DFT results

hybrid DFT (HSE06) predicts that In<sub>2</sub>GaP<sub>3</sub> (Imm2) has a calculated electronic band gap of 1.79 eV. PBE+D3(BJ) predicts that Bi<sub>2</sub>Sb<sub>2</sub>STe<sub>5</sub> (C2/m) has a lowest zone-centre optic mode frequency (negative when imaginary) of 38.20 cm⁻¹. PET-OMAD-S (machine-learned potential) gives HfW (Pm-3m) (+2.4% biaxial strain in the (110) plane) a lowest zone-centre optic mode frequency (negative when imaginary) of 153.8 cm⁻¹. DFT (r2SCAN) predicts that Ba<sub>2</sub>CaHf<sub>3</sub>O<sub>9</sub> (P-3m1) (remark: doubtful) has a hole effective mass (harmonic mean over directions) of 1.298 mₑ. DFT (PBEsol) predicts that InGa<sub>2</sub>AlAs<sub>4</sub> (P-4m2) (-3.6% uniaxial strain along [100]) has a V/N of 23.6 Å³ per atom. LAK gives ordered In<sub>0.75</sub>Al<sub>0.25</sub>N (Pm) (-3% biaxial strain in the (001) plane) a CBM effective mass of 0.15 mₑ. DFT (PBE) predicts that TiBiFe2O6 (#146) (remark: not the ground state) has a V/N of 12.0 Å³ per atom. DFT (PBEsol) gives W<sub>3</sub>CP<sub>2</sub> (R32) (on the lattice of Ta3CP2) an electronic DOS in a window of about ±0.2 eV centered on the Fermi energy of 0.458 states/eV per atom, a shear modulus (VRH average) of 118.8 GPa, a VRH Young's modulus of 296.1 GPa, an elastic constant C<sub>11</sub> of 314.2 GPa, an elastic constant C<sub>12</sub> of 109.4 GPa and an elastic constant C<sub>13</sub> of 125.6 GPa. PBE+SOC gives PbNbCSn (P3m1) (at 3 GPa) an electronic DOS in a window of about ±0.2 eV centered on the Fermi energy of 0.645 states/eV per atom and an average v<sub>F</sub> of 3.697 10⁵ m/s. PET-OMat-S (machine-learned potential) predicts that W<sub>3</sub>Mn (R-3m) has a V/N of 15.2 Å³ per atom. DFT (PBEsol) gives dicopper oxide (Pn-3m) a calculated E<sub>g</sub> (direct) of 0.581 eV. In the lab, it shows a band gap of 2.17 eV (cuprite). DFT (PBE) gives HfWN<sub>2</sub> (P-6) (+2.25% biaxial strain in the (0001) plane, other dimensions held) an electronic DOS in a window of about ±0.4 eV centered on the Fermi energy of 0.175 states/eV per atom, an energy difference ΔE with respect to the unstrained lattice of 23.61 meV per atom and an average in-plane normal stress (+ tensile, − compressive) of 13.95 GPa.